DFT results

Mg2CdZnS4 [P3m1], P3m1 order with 20% unlike pairs; r2SCAN meta-GGA; volume per atom 22 Å³ per atom
Sc<sub>6</sub>PSb<sub>5</sub> [C2/m]; PET-MAD-S 1.6 (machine-learned potential); volume per atom 24 Å³ per atom
YGeTeO<sub>6</sub> [P312]; r2SCAN meta-GGA; volume per atom 13 Å³ per atom
Au<sub>9</sub>InSn<sub>2</sub> [P4/mmm]; DFT (PBEsol); volume per atom 18 Å³ per atom
AgCu8 [P-31m]; r2SCAN meta-GGA; volume per atom 12 Å³ per atom
IrAl<sub>2</sub> [Fm-3m], -2% strain applied along the [111] axis; DFT-LDA; volume per atom 16 Å³ per atom
Ba4Zn2N2AsP [Pm]; HSE06 hybrid DFT; volume per atom 26 Å³ per atom
C12H8AgN5O3 [C2]; rVV10; volume per atom 11 Å³ per atom [experiment: volume 11.46 Å³/atom (293 K, diffraction)]
EuCl3 [P63/m]; MACE-MPA-0 (machine-learned potential) (remark: doubtful: it relaxed to a cell whose proportions differ from the given one's by over 8%); volume per atom 29 Å³ per atom
Sn<sub>5</sub>SSe<sub>9</sub> [P3m1]; r²SCAN+D3(BJ); volume per atom 26 Å³ per atom
MgZrCuRh [P-42m]; MACE-MPA-0 (machine-learned potential); volume per atom 17 Å³ per atom
HfSnPtSe6 [P3m1]; rev-vdW-DF2; volume per atom 24 Å³ per atom
Ni<sub>2</sub>GeS<sub>4</sub> [Fd-3m], under biaxial strain of -1.5% in the (001) plane; DFT (PBEsol); volume per atom 16 Å³ per atom
La<sub>4</sub>PtPS<sub>2</sub> [P2/m]; HSE06 hybrid DFT; volume per atom 27 Å³ per atom
Hf3TiP4 [P3m1]; r2SCAN meta-GGA; volume per atom 17 Å³ per atom
Pd4AgAu2 [C2/m]; PET-OMat-S (machine-learned potential); volume per atom 16 Å³ per atom
LuLiSn2 [P4/nmm]; DFT (PBEsol); volume per atom 22 Å³ per atom
Heusler TiNi<sub>2</sub>Al; MEAM (force field); volume per atom 12 Å³ per atom
TaCu<sub>2</sub> [Fd-3m]; revTPSS; volume per atom 13 Å³ per atom
V<sub>3</sub>W<sub>5</sub> [Im-3m], -1.2% strain applied along the [111] axis; r2SCAN meta-GGA; volume per atom 15 Å³ per atom
rock-salt dipotassium disulfide; PET-OMAD-S (machine-learned potential); volume per atom 31 Å³ per atom
BaOsSbO<sub>6</sub> [P312]; DFT (PBEsol); volume per atom 16 Å³ per atom
Mo<sub>2</sub>WSi<sub>3</sub>C<sub>6</sub> [P3m1]; r2SCAN meta-GGA; volume per atom 12 Å³ per atom
AgCu [P21/m]; EAM (force field); volume per atom 15 Å³ per atom